DFT results

K2ZnSe2 (Ibam), on the lattice of K2MnSe2 by PET-OMat-S (machine-learned potential) => VRH shear modulus G 9.85 GPa, Young's modulus (Voigt–Reuss–Hill average) 25.09 GPa, Poisson's ratio from the Hill-averaged bulk and shear moduli 0.274, polycrystalline longitudinal sound velocity 3.137 km s⁻¹, aggregate shear-wave velocity V_S 1.751 km s⁻¹, Θ_D (elastic) 184.4 K
orthorhombic Rb3AgH4 (Imm2, no. 44) by HLE16 => electron effective mass 0.97 m₀
tetragonal Lu8AsP3Sb4 (I4/mmm, no. 139), lattice parameters set to Sc8AsP3Sb4 values by PBEsol+SOC => near-Fermi-level density of states (DOS, window half-width ≈ 0.4 eV) 0.141 states/eV per atom
cubic MgSr (Pm-3m, no. 221) by GGA-PBEsol => bulk modulus 21 GPa
cubic Ta7Ni (Im-3m, no. 229) by HSE (remark: without LO-TO splitting) => maximum zone-center phonon frequency (no LO-TO splitting) 194 1/cm
GaNbO4 (C2/m) by OFR2 (remark: doubtful) => reciprocal of the direction-averaged inverse hole effective mass 2.319 m₀
hexagonal SrRhO3 (P63/mmc, no. 194) by HSE => calculated bandgap energy 0.00 eV
CdLa2MnO6 (R-3) by r2SCAN+rVV10 => E_f -2.85 eV per atom
orthorhombic Ta3Rh5 (Cmmm, no. 65), biaxial ε_∥ = -1.2%, (010) plane by PET-OMat-S (machine-learned potential) => E(ε) − E(0) 4.739 meV per atom, half-trace of the in-plane stress tensor (compression negative) -4.277 GPa
Mg4HgS5 (R-3m) by PET-MAD-S 1.6 (machine-learned potential) => E_f -1.35 eV per atom
TiNi5Cu2 (I4/mmm), +1.6% biaxial strain in the (001) plane by GAM => E(ε) − E(0) 1.361 meV per atom, half-trace of the in-plane stress tensor (compression negative) 1.683 GPa
X2-Sc2SiO5 (C2/c), +0.75% biaxial strain in the (001) plane by r²SCAN => a 13.81 Å, b-axis length 6.487 Å, lattice parameter c 9.921 Å, density 3.467 g/cm3, mean NN distance 1.775 Å, distance from oxygen to the closest atom in its first coordination shell 1.622 Å [experimental value: unstrained Sc2SiO5 (C2/c): density = 3.49 g/cm³]
trigonal IrAgCuAl5 (P3m1, no. 156) by MACE-MPA-0 (machine-learned potential) (remark: without LO-TO splitting) => maximum zone-center phonon frequency (no LO-TO splitting) 331 1/cm
C6N6O3 (P21), at 4 GPa by rVV10 => V/N 10.8 Å³ per atom
Sc2SbSe (R-3m) by r²SCAN => elastic tensor component C13 55.33 GPa, elastic tensor component C33 123.6 GPa, elastic tensor component C44 62.72 GPa, Poisson's ratio from the Hill-averaged bulk and shear moduli 0.244, polycrystalline longitudinal sound velocity 5.139 km s⁻¹, aggregate shear-wave velocity V_S 2.992 km s⁻¹
tetragonal Li3NiO2 (P42/mnm, no. 136) by GGA-PBEsol => magnetic moment 0.17 μB per atom
tetragonal Pd5PbAs (P4/mmm, no. 123), biaxial ε_∥ = -2.4%, (001) plane by r²SCAN => V/N 16.5 Å³ per atom
rhombohedral CdS (R3m, no. 160) by r²SCAN => V/N 25.5 Å³ per atom [experimental value: CdS (F-43m): volume = 24.81 Å³/atom (diffraction)]
tetragonal Nb5Cu (P4/mmm, no. 123) by SevenNet-l3i5 (machine-learned potential) => elastic tensor component C44 27.03 GPa, Poisson's ratio from the Hill-averaged bulk and shear moduli 0.413, polycrystalline longitudinal sound velocity 5.029 km s⁻¹, aggregate shear-wave velocity V_S 1.934 km s⁻¹, Θ_D (elastic) 252.2 K
rhombohedral CsRb2Au3Sb2 (R-3m, no. 166) by OFR2 => E_onset (α = 10 μm⁻¹) 1.883 eV, reflectivity R(λ = 589 nm) 40.99 %, RI at 589 nm 4.095, optical extinction coefficient at a wavelength of 589 nm 1.341, RI at 193 nm 1.151, optical extinction coefficient at a wavelength of 193 nm 1.306
tetragonal Nb3Te2 (I4/mmm, no. 139), +0.75% [110] uniaxial strain by rev-vdW-DF2 => V/N 22.4 Å³ per atom
hexagonal AsSeBr (P63mc, no. 186) by QSGW => calculated direct gap E_g,dir 2.173 eV
MnFe2Si (Fm-3m) by DFT-LDA => V/N 10.2 Å³ per atom [experimental value: volume = 10.92 Å³/atom (diffraction)]
orthorhombic CrAu5 (Cmmm, no. 65), -1.2% [010] uniaxial strain by GGA-PBEsol => magnetic moment 0.70 μB per atom